When HfWO₄ (space group P4/mmm, tetragonal) is calculated with PBE, the bulk modulus is 274 GPa.
Measurements on unstrained AlSb (F-43m) find a static permittivity of 12.04. When wurtzite AlSb (space group P63mc) (+0.5% biaxial strain in the (11-20) plane) is calculated with PBEsol (remark: doubtful), the static dielectric constant is 13.1.
We ran LDA on Nb₄AlC₃ MAX phase (applied [1-100]–[11-20] shear of +3.6%) and found that its density of states within about 0.4 eV of the Fermi level is 0.290 states/eV per atom.
Measurements on NbZn3 (Pm-3m) find a volume of 15.22 Å³/atom (diffraction). We ran PBE on L12 NbZn₃ and found that its volume is 15.2 Å³ per atom.